formula & symmetry & functional & result & lab value \\
\hline
rock-salt CdTe & Fm-3m & DFT (PBE) & net magnetization 0.00 μ_B/atom & - \\
SrFeBe2H8 & P-3m1, No. 164 & r2SCAN meta-GGA & enthalpy of formation -0.18 eV atom⁻¹ & - \\
Ba2MnSbO6 & I4/mmm, No. 139 & DFT (PBE) & crystal density 6.58 g/cm^3; energy above the lowest-energy combination of other phases 67 meV per atom; E_coh 5.03 eV atom⁻¹; density of states at the Fermi level 0.02 per eV per atom & - \\
CdCrF6 & R-3, No. 148 & r2SCAN meta-GGA & maximum on-site magnetic moment 1.62 Bohr magnetons; magnetisation μ0M 0.22 T; energy by which FM order is favored over the best competing order 0.0 meV per magnetic atom & - \\
GdFeO3-type bismuth nickelate & - & r2SCAN meta-GGA & net magnetization 0.20 μ_B/atom & - \\
K2NiF4-type Rb2MgF4 & - & HSE06 hybrid DFT & theoretical energy band gap 8.60 eV & - \\
C15 HfCo2 & Fd-3m, No. 227 & DFT (PBE) & enthalpy of formation -0.36 eV atom⁻¹ & formation enthalpy = -118.2 kJ/mol (298 K, direct synthesis calorimetry) \\
SrB8O7N4 & C2 & r2SCAN meta-GGA & net magnetization 0.00 μ_B/atom & - \\
LuAu3Te3 & R-3c, No. 167 & HSE06 hybrid DFT & theoretical direct band gap 0.37 eV & - \\
NiTeSe & P213, No. 198 & r2SCAN meta-GGA & enthalpy of formation -0.20 eV atom⁻¹ & - \\
CsAgCoF6 & P41, No. 76 & r2SCAN meta-GGA & average volume per atom 16.9 Å³/atom & - \\
Cu3Cd2Sn & P63/mmc, No. 194 & r2SCAN meta-GGA & net magnetization 0.00 μ_B/atom & - \\
La2Fe3Co2Ni12 & R-3m, No. 166 & r2SCAN meta-GGA & average volume per atom 13.2 Å³/atom & - \\
manganese phosphide & P213, No. 198 & DFT (PBE) & modulus of rigidity 60 GPa; Young's modulus of elasticity 162 GPa & - \\
La4SbSe2S & I4/mmm, No. 139 & DFT (PBE) & theoretical energy band gap 0.00 eV & - \\
K7Ni2O8 & P1 & r2SCAN meta-GGA & enthalpy of formation -1.24 eV atom⁻¹ & - \\
Li2CoFe3O6 & C2/m & HSE06 hybrid DFT & Eg (HSE06) 1.33 eV & - \\
U3N2Te2 & I4/mmm, No. 139 & DFT (PBE) & average volume per atom 21.4 Å³/atom & - \\
CaTc2C2 & Fddd, No. 70 & r2SCAN meta-GGA & theoretical energy band gap 0.00 eV & - \\
NiFeS4 & P21/c, No. 14 & HSE06 hybrid DFT & maximum on-site magnetic moment 1.47 Bohr magnetons; magnetisation μ0M 0.00 T; energy by which FM order is favored over the best competing order -37 meV per magnetic atom & - \\
BaHgSi & P63/mmc, No. 194 & r²SCAN+rVV10 & bulk modulus K 49 GPa & - \\
TlAg2O3 & C2/m, No. 12 & r2SCAN meta-GGA & net magnetization 0.00 μ_B/atom & - \\
2H-LiNbSe2 & P63/mmc & r²SCAN+rVV10 & average volume per atom 18.1 Å³/atom & - \\
YSc5Ga3 & P6322 & DFT (PBE) & maximum on-site magnetic moment 0.16 Bohr magnetons; magnetisation μ0M 0.00 T; unsigned degree of spin polarisation at EF 0.0 %; energy by which FM order is favored over the best competing order 0.0 meV per magnetic atom & - \\